formula  symmetry  case  experimental value  method  remark  result
orthorhombic AlGa2N3  Cmc21  -  -  WC  -  energy of mixing from GaN and AlN in the P63mc structure -1.119 meV/atom
rutile GeO2  P42/mnm  (100)-oriented surface, 4.4 Å film  -  LDA  -  ionization energy 8.87 eV
monoclinic SnGe2Te3  Cm  (010)-oriented surface, 6.5 Å film  -  r²SCAN  -  ionization energy 4.91 eV
rhombohedral Au2In3Sn  R-3m  (10-11)-oriented surface, 4.0 Å film  -  PBEsol  -  surface energy 0.73 J/m²
orthorhombic ordered Ge0.375Si0.625  Amm2  -  -  PBEsol  -  bulk modulus 85 GPa
hexagonal LiZn3  P63/mmc  (0001)-oriented surface, 4.3 Å film  -  PBEsol+D3(BJ)  -  density of states within about 0.2 eV of the Fermi level 0.391 states/eV per atom
tetragonal ordered Sc0.5Al0.5N  P4/mmm  Sc-site Ga, under +2% of biaxial strain in the (001) plane, 1 in 8  -  PBE  -  lattice constant a 3.124 Å; lattice constant c 4.249 Å; mean distance from the doped site to its 6 nearest neighbours 2.147 Å; change in volume per atom -1.036 %
rhombohedral MgPbSeTe  R3m  neutral interstitial Cu, 28-atom cell, from the pure elements  -  LAK  doubtful: it includes the strain energy of another functional's geometry  formation energy 1.61 eV
rhombohedral In8P3NAs4  R3m  -  -  PBEsol  -  formation energy -0.10 eV per atom
orthorhombic MgSiP2O8  Amm2  neutral P monovacancy (site 1 of 2), 24-atom cell  -  r²SCAN  -  net spin moment of the cell 3 μB; largest spin moment on one atom 0.796 μB
orthorhombic NaBiS2  Fdd2  (010)-oriented surface, 5.8 Å film  NaBiS2 (alloy, Fm-3m): band gap = 1.4 eV (nanostructure, optical absorption)  HSE06@PBE  -  calculated band gap 1.54 eV
beta-MgCl2  -  2D slab, 2 layers  -  LDA  -  electron effective mass 0.36 electron masses
tetragonal AgInTe2  I-42d  -  longitudinal speed of sound = 3.12 km/s (at room temperature, by ultrasonic pulse-echo, on a polycrystal), transverse speed of sound = 1.5 km/s (at room temperature, by ultrasonic pulse-echo, on a polycrystal), Debye temperature = 155.9 K (extrapolated to 0 K)  SevenNet-l3i5 (machine-learned potential)  -  elastic constant C44 16.61 GPa; Poisson's ratio (Hill average) 0.348; longitudinal speed of sound in a polycrystal 3.003 km/s; transverse speed of sound in a polycrystal 1.451 km/s; elastic Debye temperature 148.3 K
Pt2Pd2Se4TeS3  -  2D slab  -  r²SCAN  -  hole mass (harmonic mean over directions) 1.052 m_e; energy of mixing from PtPdSe2S2 and PtPdSe2Te2 as such sheets 4.456 meV/atom
monoclinic VSnSSe3  Cm  2D slab, 1 layer  -  PBE+D3(BJ)  -  formation energy -0.39 eV per atom
monoclinic Si3CGe2  Cm  C-site B (site 1 of 2), 1 in 6  -  PET-MAD-S 1.6 (machine-learned potential)  -  substitution energy -0.63 eV
PtS2  P-3m1  sheet, 2 layers  -  r2SCAN+rVV10  doubtful: it includes the strain energy of another functional's geometry  cleavage energy 0.29 J/m²
trigonal ordered Ge0.625Si0.375  P3m1  Ge-site Bi (site 4 of 5), 1 in 45  -  PBE  -  calculated widest gap near the Fermi level 0.238 eV; calculated gap between filled and empty levels 0.000 eV
zinc-blende MgSe  F-43m  (110) surface, 6.3 Å film  -  rSCAN  -  electron affinity 3.09 eV
Na2ZnSnO4  C2/m  -  -  PBEsol  -  lowest optical phonon at the zone centre (negative if imaginary) 135.5 cm⁻¹
ScGaAlN3  I4mm  Sn substituting for Al, under -2% of biaxial strain in the (001) plane, 1 in 5  -  PBEsol  -  substitution energy 4.22 eV
RuAl  -  film, in (110) orientation,, about 8 Å thick, with Ta for the outermost Al  -  r²SCAN  -  density of states within about 0.2 eV of the Fermi level 0.691 states/eV per atom
trigonal Cd5ZnO6  P-3m1  -  -  PBEsol  -  lattice constant a 3.268 Å; lattice constant c 16.13 Å
tetragonal TiTaCo6  P4/mmm  -  -  PBEsol  -  density of states within about 0.4 eV of the Fermi level 1.202 states/eV per atom